antimony triselenide (Sb2Se3) [Pnma] by LDA → energy of formation -0.2 eV/atom; vs experiment: formation enthalpy -30.5 kcal/mol (298 K, high-temperature calorimetry)
SnPtS4 [Imma], (110) surface, 7.6 Å film by LDA (remark: doubtful: it includes the strain energy of another functional's geometry) → surface energy 0.7 J/m2
zinc-blende ZnS [F-43m], (110) surface, 5.7 Å film by r2SCAN → calculated smallest direct gap 2.972 eV; vs experiment: bulk ZnS (sphalerite, F-43m): band gap 3.54 eV (298 K)
WMoO6 [Amm2], 2D slab, 2 monolayers by r2SCAN (remark: doubtful) → ionization energy 8.0 eV
B1 table salt by PBE → volume 23 Å³/atom; vs experiment: volume 22.42 Å³/atom (295 K, diffraction)
calcite (calcium carbonate), Cu substituting for Ca, dopant: Cu, 16.7% by PBEsol → calculated widest gap near the Fermi level 3.470 eV, calculated gap between filled and empty levels 0.638 eV
YSc2InN4 [R3m] by PBE → calculated widest gap near the Fermi level 0.776 eV, calculated gap between filled and empty levels 0.776 eV
MgZnO2(10-10) surface [R-3m], film thickness 3.5 Å by r2SCAN → surface energy 1.8 J/m2
TaWO4(010) surface [Cmmm], film thickness 7.0 Å by r2SCAN → mean distance to the nearest neighbour 1.958 Å, distance between the film's outermost nuclei 6.997 Å, shortest distance between two atoms 1.867 Å
niobium dioxide (NbO2) [C2/m] by PBEsol → shortest distance between two atoms 1.786 Å
BST50 (BaSrTi2O6) [P4mm], Hf substituting for Ti (6-fold site), 1 in every 6 substituted by AM05 (remark: doubtful: it includes the strain energy of another functional's geometry) → substitution energy -0.8 eV
germanium diiodide (GeI2) [R-3m], 2D slab, 2 monolayers by rev-vdW-DF2 → electron affinity 4.0 eV
Na2LiBi3S6 [C2/m] by r2SCAN → volume 23 Å³/atom
Ga2AlP2As [P3m1], neutral Al-on-Ga antisite (next to 3 As and 1 P), 24-site supercell, all Δμ = 0 relative to the elemental phases by PET-OMAD-S+D3(BJ) (machine-learned potential) → defect formation energy -0.2 eV
BaSr, (010) film, about 13 Å thick ({110} on the underlying cubic axes), with La for the outermost Ba by PBEsol → work function 2.7 eV
AgS(010) surface [C2/c], film thickness 4.2 Å by PBEsol → work function 5.4 eV
MnPdGe(10-10) surface [P-62m], film thickness 16.0 Å by LDA → net moment 1.1 μB/atom
Sc2InGaN4 [P21/m], Ti substituting for Ga, 1 in every 4 substituted by PBEsol → lattice constant a 5.444 Å, lattice constant b 3.154 Å, lattice constant c 10.46 Å, mean distance from the doped site to its 6 nearest neighbours 2.140 Å, change in volume per atom -0.201 %
LiNbS3(11-20) surface [R3c], film thickness 6.3 Å by PBE → electron affinity 5.0 eV
NiAgCu2(110) surface [P4mm], film thickness 5.7 Å by PBEsol → work function 4.8 eV
NiZnAl4(100) surface [I422], film thickness 12.1 Å by r2SCAN → work function 4.3 eV
cesium calcium hydride (CsCaH3) [R-3m], neutral Ca vacancy, -1% biaxial strain in the (111) plane of the ordered structure, 45-atom supercell, referenced to the pure elements by LDA → defect formation energy 7.2 eV
lithium bismuthate (LiBiO3) [R-3], neutral Bi vacancy, cell size N_atoms = 40 by AM05 → net spin moment of the cell 5.002 μB, largest spin moment on one atom 0.620 μB
rock-salt lead(II) sulfide(001) surface, film thickness 8.9 Å by LAK (remark: doubtful: it includes the strain energy of another functional's geometry) → surface energy 0.3 J/m2
B4SbAs3 [P-43m] by LDA → volume 14 Å³/atom
Zn3STe2 [Cm] by PBE → lattice constant a 7.268 Å, lattice constant b 12.60 Å, lattice constant c 7.267 Å, density 5.114 g/cm³, mean distance to the nearest neighbour 2.487 Å, β of the conventional cell 109.3 °
NiCu5 [C2/m], (010) surface, 15.1 Å film by PBEsol → work function 4.5 eV
GaBP2 [R3m] by r2SCAN → energy of formation -0.2 eV/atom
γ-titanium aluminide [P4/mmm], neutral Ti vacancy, cell size N_atoms = 32 by PBEsol → density of states within about 0.4 eV of the Fermi level 0.923 states/eV per atom
InAlCTe(11-20) surface [R3m], film thickness 7.7 Å by HSE06@PBE → ionization energy 5.3 eV
Sc4Ir7Si6 [Im-3m], neutral He interstitial, 34-atom cell, from the pure elements by PET-MAD-S 1.6 (machine-learned potential) → defect formation energy 2.7 eV
rhombohedral BFO [R3c], neutral Bi vacancy, cell size N_atoms = 30 by PBEsol → net spin moment of the cell 1 μB, largest spin moment on one atom 3.660 μB